Calculated properties

La3Mg3Ni2Zn [P-62m] by r²SCAN → crystal density 5.37 g/cc, cohesive energy of the solid 3.31 eV per atom, Fermi-level density of states 0.674 per eV per atom
GaP at strain ε = +0.6% (Be content 1×10¹³ cm⁻³) by effective-mass theory with HSE06 parameters and dopant level, in ionisation statistics → T_freeze-out 50.9 K
VN/HfO₂ (1.8 nm)/SiO₂ (0.7 nm) stack with 1 Sc in the cap plane, 3 vacancies in the oxygen plane and 4 vacancies in the contact plane by LDA → threshold voltage (Vt) 0.198 V, log10 of the gate leakage current density -3.44 A/cm², effective work function 4.40 eV, work of separation (WoS) 8.19 J m⁻²
ThNiSn (110) [F4̄3m, #216], spin-unpolarized by r2SCAN+rVV10 → work function Φ 3.53 eV
ThCoH₄ [P2₁/m, #11] by r2SCAN+rVV10 → atomic volume 9.2 Å³ per atom
Pt₂Si (112) [I4/mmm, #139] by r²SCAN → surface energy γ 1.52 J m⁻²
Rh on Rh(100), at 750 K and 60 ML/s by PBE hop and exchange barriers with kinetic Monte Carlo → proportion of atoms substituted into the seed layer by exchange 0.0 %
Li₂HfF₆ [P3̄1m, #162] by r²SCAN → atomic volume 10.8 Å³ per atom [lab value: volume = 11.06 Å³/atom (293 K, diffraction)]
WO₃ [P2₁/c, #14] by r²SCAN → ΔEf -2.31 eV per atom [lab value: WO3 (yellow, P21/c): formation enthalpy = -840 kJ/mol (298 K)]
Si in strained Al₃₆Ga₁₀B₂N₄₈ (ε = +1%) by HSE (32% exact exchange) → energy relative to the unstrained binaries 75 meV per cation
SnS, doped with 10^19.62 cm⁻³ Na, grown at 600 °C with anion share 1 by r2SCAN → log10 of the hole concentration in cm⁻³ 20.27, common logarithm of the compensating charge per cubic centimetre 14.54, supersaturation in energy terms -0.297 eV
OsRh6Ir4 [C2/m] by r²SCAN → calculated band gap Eg 0.00 eV
Tl₂Re₃Se₆ [C2/c, #15] by r2SCANh → atomic volume 24.5 Å³ per atom [lab value: volume = 23.44 Å³/atom (diffraction)]
Hf₂N₂ICl (001) [P2₁/m, #11] by r2SCAN+D4 → VBM depth below vacuum 5.89 eV
Be₇Te₅Se₂ [P2₁, #4] by HSE → calculated band gap Eg 3.16 eV
ordered fcc (L1_2) Al₃Sc at a degree of Sc richness of 0.2 by GGA-PBE → average electronic work function (EWF) 4.22 eV, mean surface stress 1.64 N/m